LaThW2B8 in Amm2, No. 38, (001) in-plane biaxial strain of -0.75%; DFT (r2SCAN); density of states within about 0.4 eV of the Fermi level 0.229 states/eV per atom; energy relative to the unstrained cell 1.985 meV/atom; mean in-plane stress, positive in tension -3.893 GPa
ordered InSb0.75P0.25 in P-43m, No. 215; RPBE; calculated band gap 0.00 eV
TaCrN2 in Imm2, on the lattice of TaNbN2; DFT-PBEsol; density of states within about 0.2 eV of the Fermi level 0.515 states/eV per atom; mean Fermi velocity 1.966 10⁵ m/s; spin polarisation near the Fermi level 80.72 %; largest spin moment on one atom 1.089 μB
SrSeO4 (strontium selenate) in F-43m, No. 216; SevenNet-0 (machine-learned potential); volume 18.1 Å³/atom; vs experiment: SrSeO4 (P21/c): volume = 14.52 Å³/atom (diffraction)
Li3In in Fm-3m, No. 225; r2SCAN+D3(BJ); density of states within about 0.2 eV of the Fermi level 0.364 states/eV per atom; mean Fermi velocity 9.197 10⁵ m/s; shear modulus (Hill average) 16.75 GPa; Young's modulus (Hill average) 41.71 GPa; elastic constant C11 36.45 GPa; elastic constant C12 22.64 GPa
Sr2GaSbO6 in Fm-3m; DFT-PBE (remark: doubtful: the gap is so narrow that the bands may be crossed or inverted); calculated band gap 0.12 eV; vs experiment: Sr2GaSbO6 (I4/m): band gap = 3.52 eV (powder, 295 K, diffuse reflectance)
InBGe in P6_3/mmc, No. 194; PET-OMat-S (machine-learned potential); energy of formation 0.42 eV/atom
ordered Sn0.25Ge0.375Si0.375 in Cm, No. 8, uniaxial strain ε = +1% along [100]; PET-MAD-S 1.6 (machine-learned potential); energy relative to the unstrained cell 0.798 meV/atom; uniaxial stress, positive in tension 1.060 GPa
ordered Hf0.2Zr0.8O2 in I4/m, No. 87; hybrid DFT (HSE06); calculated smallest direct gap 5.272 eV
ZnSnO2 in P4mm, No. 99; vdW-DF2; volume 19.1 Å³/atom
ordered In0.25Ga0.25Al0.5P in R3m, No. 160; GFN1-xTB (tight binding); volume 22.7 Å³/atom
La2Au2MgSn in P3m1, No. 156; DFT (r2SCAN); density 8.472 g/cm³; mean distance to the nearest neighbour 2.930 Å; lattice constant a 4.724 Å; lattice constant c 8.263 Å; mean distance from the La site to its first shell of neighbours 3.481 Å
Hf2SnO6 in P-3m1, No. 164; DFT (r2SCAN); density 9.826 g/cm³; mean distance to the nearest neighbour 2.176 Å; lattice constant a 3.539 Å; lattice constant c 8.905 Å; mean distance from the Sn site to its 8 nearest neighbours 2.196 Å
ScInO3 in R32, No. 155; DFT (LDA) (remark: doubtful: it includes the strain energy of another functional's geometry); energy of formation -2.95 eV/atom
YGa2AlN4 in Pm, No. 6; DFT-PBE; calculated smallest direct gap 1.914 eV
ordered Sc0.5In0.25Al0.25N in P2/m, No. 10, (010) in-plane biaxial strain of -3%; PET-OMAD-S (machine-learned potential); volume 10.4 Å³/atom
TiWN in P3m1, No. 156; SevenNet-0 (machine-learned potential); shear modulus (Hill average) 104.6 GPa; Young's modulus (Hill average) 279.4 GPa; elastic constant C11 416.9 GPa; elastic constant C12 172.8 GPa; elastic constant C13 217.8 GPa; elastic constant C33 535.7 GPa
BiCl3 (bismuth chloride), atomically thin sheet; DFT (LDA) (remark: doubtful); hole mass (harmonic mean over directions) 3.144 m_e
HfSnS4 in P-3m1, No. 164; GLLB-SC; calculated smallest direct gap 2.563 eV
Cu4AlSi in P-6m2, No. 187; SevenNet-0 (machine-learned potential); energy of formation -0.09 eV/atom
SbNbO4 in Cmmm, No. 65; DFT (LDA); energy of formation -2.23 eV/atom
MoSeTe in P-3m1, No. 164, (0001) in-plane biaxial strain of -2.4%; PBE+D3(BJ); energy relative to the unstrained cell 15.84 meV/atom; mean in-plane stress, positive in tension -4.923 GPa
TaNbN2 in P4/mmm; DFT (r2SCAN); volume 10.7 Å³/atom
ordered ZrNCl0.5Br0.5 in Pmm2, No. 25, (001) in-plane biaxial strain of +1.6%; HSE06@PBE; calculated band gap 2.96 eV
IrCo2 in P3m1, +1% uniaxial strain along [1-100], other dimensions held; DFT-PBE; net moment 0.00 μB/atom
Ir4CoCu4Al7 in Cmm2, No. 35, (100) in-plane biaxial strain of -1.5%; DFT (LDA); longest distance from Al to its first shell of neighbours 3.125 Å; strain normal to the (100) plane 1.215 %
ZnS (zinc sulfide) in P6_3mc, No. 186, initial symmetry P63mc; PET-OMat-S (machine-learned potential); energy of formation -0.82 eV/atom; vs experiment: ZnS (phase not stated): formation enthalpy = -205.98 kJ/mol, or -1.0674 eV/atom (298.15 K)
β-tetraphosphorus pentasulfide, +3.6% shear deformation between [100] and [010]; PBE0@PBE; calculated smallest direct gap 3.852 eV
ZrPI, atomically thin sheet, +3% equibiaxial in-plane strain; HSE06@PBE (remark: doubtful); ionization energy 6.93 eV
SnCdSeTe in Pmm2, No. 25; GLLB-SC; mean electron mass 0.31 m_e
ordered Sc0.25Ga0.5Al0.25N in P3m1, No. 156, (0001) in-plane biaxial strain of +2.4%; PET-OMat-S (machine-learned potential); energy relative to the unstrained cell 13.79 meV/atom; mean in-plane stress, positive in tension 7.208 GPa
WHf3O8 in C2/m, on the lattice of WTi3O8; SCAN; density of states within about 0.4 eV of the Fermi level 0.404 states/eV per atom